First-principles data

AlBN<sub>2</sub> (P-4m2), (110)-plane biaxial strain: +1% by PBEsol on HSE06 bands + spin-orbit coupling => 300 K electron mobility averaged over x, y and z 617.5 cm²/(V s), average in-plane electron mobility at 300 K (strain plane) 572.8 cm²/(V s), electron mobility perpendicular to the strained plane at 300 K 707.0 cm²/(V s), hole mobility μ<sub>h</sub> at 300 K (averaged over directions) 105.3 cm²/(V s), average hole mobility in the strained plane at 300 K 92.63 cm²/(V s), hole mobility μ<sub>⊥</sub> at 300 K (perpendicular to the strain plane) 130.8 cm²/(V s)
B2 SrCd by DFT (r2SCAN) => calculated energy band gap 0.00 eV
sodium acid fluoride (R-3m), 2 GPa by DFT (LDA) (remark: without LO-TO splitting) => highest-frequency Γ mode without LO–TO splitting 1887 cm^-1; vs measured: NaHF2 (R-3m) at ambient pressure: highest zone-centre phonon 1500 cm⁻¹ (A2u, HF2 asymmetric stretch, broad band, vibrational and neutron spectroscopy)
ordered Hg<sub>0.5</sub>Zn<sub>0.5</sub>S (P3m1) by GLLB-SC => calculated minimum vertical band gap 1.362 eV
gray tin (elemental tin) by PBEsol+SOC (remark: doubtful) => average DOS within approximately ±0.2 eV of the Fermi level 0.080 states/eV per atom
NaO4Re (I41/a) by PET-OMAD-S (machine-learned potential) => min. optical phonon freq. at Γ (imag. as negative) 71.16 cm^-1
zinc-blende indium monoantimonide, 8 GPa by DFT (PBEsol) => volume per atom 30.3 Å^3/atom; vs measured: InSb (F-43m) at ambient pressure: volume 33.85 Å³/atom (diffraction)
zinc-blende aluminum monophosphide (F-43m) by hybrid DFT (HSE06) => calculated energy band gap 2.31 eV; vs measured: band gap 2.45 eV (300 K)